DFT results

[GGA-PBEsol] Hf1 Ir1 Si4 Ti2 (#6) (remark: doubtful: it includes the strain energy of another functional's geometry): formation energy from the elements = -0.7 eV per atom
[GGA-PBE] C2 Hf5 N3 (#166): N(E) within ~0.2 eV of E_F = 0.225 states/eV per atom
[GGA-PBEsol] A15 V3Ge (Pm-3n), -1.5% biaxial strain in the (001) plane: volume per atom = 13 Å3/atom; vs experimental value: unstrained V3Ge (Pm-3n): volume = 13.65 Å³/atom (diffraction)
[DFT-LDA] CdZnSe2 (R-3m) (remark: doubtful): N(E) within ~0.2 eV of E_F = 0.218 states/eV per atom
[AM05] Nb1 S4 Se4 W3 (#6) (remark: doubtful): N(E) within ~0.4 eV of E_F = 0.246 states/eV per atom
[TPSS] Mo2 W3 (#69): N(E) within ~0.2 eV of E_F = 0.527 states/eV per atom
[r2SCAN+rVV10] titanium difluoride (#225): largest atomic spin magnetic moment = 1.716 μ_B
[MACE-MPA-0 (machine-learned potential)] Al1 As1 In1 P1 (#25), lattice fixed to that of InGaAsP: wavenumber of the lowest-lying optical phonon at the Brillouin zone centre (negative if imaginary) = 86.31 1/cm
[GGA-PBEsol] Cd1 Mg2 O4 Zn1 (#6), (001) plane strained biaxially by +1.6%: computed electronic band gap = 1.1 eV
[rev-vdW-DF2] diamond-cubic Ge (Fd-3m): G_Hill = 41.89 GPa, polycrystalline Young's modulus (Hill) = 100.9 GPa, C11 = 98.71 GPa, C12 = 35.91 GPa, C44 = 50.82 GPa, VRH Poisson's ratio = 0.204; vs experimental value: shear modulus = 52 GPa (300 K), Young's modulus = 133 GPa (single crystal, 298 K, whisker, along its axis), C11 = 128.9 GPa (single crystal, 300 K), C12 = 48.3 GPa (single crystal, 298 K), C44 = 67.7 GPa (diamond, single crystal, 300 K), Poisson's ratio = 0.278 (cubic)
[HSEsol] Al1 Ga2 O6 Sc1 (#146), (0001) plane strained biaxially by -1.5%: computed minimum direct band gap = 5.644 eV
[GGA-PBEsol] rocksalt lithium hydride, (001) plane strained biaxially by +2%: volume per atom = 8 Å3/atom; vs experimental value: unstrained LiH (Fm-3m): volume = 8.16 Å³/atom (diffraction)
[GGA-PBE] Pb2Ge2Se3Te3 (Cm): volume per atom = 29 Å3/atom
[GGA-PBEsol] Fe2GaO4 (Imma), +0.5% biaxial strain in the (100) plane: a = 5.691 Å, unit-cell edge length b = 5.997 Å, c = 8.466 Å, mass density = 5.642 g/cm^3, mean nearest-neighbor separation = 1.941 Å, d_min(O–first shell) = 1.885 Å
[HSE] Al1 N3 Nb1 Zr1 (#107): computed electronic band gap = 0.0 eV
[rSCAN] bismuth antimonide (#225) (remark: doubtful): N(E) within ~0.2 eV of E_F = 0.186 states/eV per atom
[PET-OMat-S (machine-learned potential)] Ag1 Cu2 In1 (#216): wavenumber of the lowest-lying optical phonon at the Brillouin zone centre (negative if imaginary) = 104.1 1/cm
[GGA-PBEsol] Al1 Ga1 N2 (#156), +1.5% (10-10) biaxial strain, out-of-plane dimension fixed: mean nearest-neighbor separation = 1.930 Å, d_min(N–first shell) = 1.919 Å, first-shell N bond distance (max.) = 1.988 Å
[GFN1-xTB (tight binding)] N8 Si5 Ti1 (#166): wavenumber of the lowest-lying optical phonon at the Brillouin zone centre (negative if imaginary) = -85.37 1/cm
[RPBE] N1 Zr3 (#182): N(E) within ~0.2 eV of E_F = 0.656 states/eV per atom
[non-SCC DFTB (tight binding)] moissanite-6H (silicon carbide): volume per atom = 11 Å3/atom; vs experimental value: volume = 10.36 Å³/atom (6-layer polytype, diffraction)
[GGA-PBE] ceria (CeO2) (Fm-3m), +3% shear strain between [110] and [001]: wavenumber of the lowest-lying optical phonon at the Brillouin zone centre (negative if imaginary) = 249.8 1/cm, one-third of the trace of the high-frequency dielectric tensor = 7.932, polarization-averaged long-wavelength refractive index = 2.816; vs experimental value: unstrained CeO2 (Fm-3m): electronic permittivity = 5.31 (single crystal, transmissivity and reflectivity); unstrained CeO2 (fluorite, Fm-3m): refractive index = 2.2 (infrared)
[r²SCAN] C4 Hf6 N3 Nb1 (#160), (11-20) plane strained biaxially by -1%: c = 54.71 Å, mass density = 12.57 g/cm^3, mean nearest-neighbor separation = 2.244 Å, d_min(Hf–first shell) = 2.193 Å, first-shell Hf bond distance (max.) = 2.344 Å, out-of-plane strain normal to (11-20) = 0.565 %
[PET-MAD-S 1.6 (machine-learned potential)] zinc germanium nitride (#160), (0001) plane strained biaxially by -0.8% (remark: without LO-TO splitting): maximum zone-center phonon frequency (no LO-TO splitting) = 805 1/cm; vs experimental value: unstrained ZnGeN2 (Pna21): highest zone-centre phonon = 785.9 cm⁻¹ (single crystal, polarized micro-Raman)